Simulation summary

YNb2Al4 (space group #139) | MACE-MPA-0 (machine-learned potential) (remark: without LO-TO splitting) | highest zone-center phonon 304 cm-1
AuCoS2 (space group P63/mmc) | MACE-MPA-0 (machine-learned potential) (remark: without LO-TO splitting) | highest zone-center phonon 366 cm-1
LiLa2TaO6 (space group #14) | r2SCAN+D3(BJ)-ATM (remark: without LO-TO splitting) | highest zone-center phonon 743 cm-1
ZrW2Se8 (space group #164) | GFN1-xTB (tight binding) (remark: without LO-TO splitting) | highest zone-center phonon 380 cm-1
Co2PtTiSi2 (space group #115) | DFT-PBEsol (remark: without LO-TO splitting) | highest zone-center phonon 410 cm-1
La2Mg5Zn3 (space group C2) | MACE-MPA-0 (machine-learned potential) (remark: without LO-TO splitting) | highest zone-center phonon 279 cm-1
La2Co17 (space group #166) | DFT-PBEsol (remark: without LO-TO splitting) | highest zone-center phonon 320 cm-1
LuPt3Ge (space group #99) | DFT-HSE06 (remark: without LO-TO splitting) | highest zone-center phonon 303 cm-1
ZrSiS (space group P4/nmm), -2% biaxial strain in the (110) plane | DFT-PBEsol (remark: without LO-TO splitting) | highest zone-center phonon 413 cm-1 [lab value: unstrained ZrSiS (tetragonal PbFCl-type, P4/nmm): highest zone-centre phonon = 347 cm⁻¹ (single crystal, 300 K, Raman spectroscopy)]
ZrSn2S6 (space group #162) | vdW-DF2 (remark: without LO-TO splitting) | highest zone-center phonon 296 cm-1
tetragonal SnTiO3 (space group #99) | AM05 (remark: without LO-TO splitting) | highest zone-center phonon 768 cm-1 [lab value: SnTiO3 (R-3): highest zone-centre phonon = 706 cm⁻¹ (powder, 300 K, Raman)]
BaMnAs2O8 (space group #12) | MACE-MPA-0 (machine-learned potential) (remark: without LO-TO splitting) | highest zone-center phonon 830 cm-1
InGa2BSb4 (space group #115) | MACE-MPA-0 (machine-learned potential) (remark: without LO-TO splitting) | highest zone-center phonon 390 cm-1
CsClF (space group #139) | PBEsol+D3 (remark: without LO-TO splitting) | highest zone-center phonon 415 cm-1
MoPtB2 (space group #62) | SevenNet-l3i5 (machine-learned potential) (remark: without LO-TO splitting) | highest zone-center phonon 787 cm-1
Sc3Ag3CrSe8 (space group R-3m) | PET-OMat-S (machine-learned potential) (remark: without LO-TO splitting) | highest zone-center phonon 259 cm-1
ScSeTe (space group #2) | DFT-r2SCAN (remark: without LO-TO splitting) | highest zone-center phonon 261 cm-1
Ba3PtPd8 (space group R-3m) | DFT-PBEsol (remark: without LO-TO splitting) | highest zone-center phonon 222 cm-1
BaHgZn2 (space group #160) | DFT-PBEsol (remark: without LO-TO splitting) | highest zone-center phonon 166 cm-1
GeC (space group #194), uniaxially strained by -1.2% along [0001] | rev-vdW-DF2 (remark: without LO-TO splitting) | highest zone-center phonon 842 cm-1
LaP (space group #225), fixed AmP cell | DFT-HSE06 (remark: without LO-TO splitting) | highest zone-center phonon 196 cm-1
Be2Ag4SiGeSe8 (space group Amm2) | PET-MAD-S 1.6 (machine-learned potential) (remark: without LO-TO splitting) | highest zone-center phonon 513 cm-1
K2HgSiSSe3 (space group Cm) | MACE-MPA-0 (machine-learned potential) (remark: without LO-TO splitting) | highest zone-center phonon 501 cm-1
PdPt2Al (space group #123) | SevenNet-0 (machine-learned potential) (remark: without LO-TO splitting) | highest zone-center phonon 166 cm-1
InAl3N3Sb (space group Cm) | PET-OMat-S (machine-learned potential) (remark: without LO-TO splitting) | highest zone-center phonon 764 cm-1
Ta5Rh (space group Cmmm) | DFT-PBEsol (remark: without LO-TO splitting) | highest zone-center phonon 194 cm-1
FrK2Cu3Sb2 (space group #166) | PET-MAD-S 1.6 (machine-learned potential) (remark: without LO-TO splitting) | highest zone-center phonon 250 cm-1
CsCrAs2S7 (space group #5) | DFT-PBEsol (remark: not the ground state; without LO-TO splitting) | highest zone-center phonon 427 cm-1
FrKNaAs (space group #164) | PET-MAD-S 1.6 (machine-learned potential) (remark: doubtful: it relaxed to a cell whose proportions differ from the given one's by over 8%; without LO-TO splitting) | highest zone-center phonon 171 cm-1
Li3N (space group #191), (0001) biaxial strain, ε∥ = +2%, ε⊥ = 0 | DFT-r2SCAN (remark: without LO-TO splitting) | highest zone-center phonon 683 cm-1
SnGe (space group #186) | DFT-PBEsol (remark: without LO-TO splitting) | highest zone-center phonon 234 cm-1
BaHSeI (space group #186) | DFT-PBEsol (remark: without LO-TO splitting) | highest zone-center phonon 2342 cm-1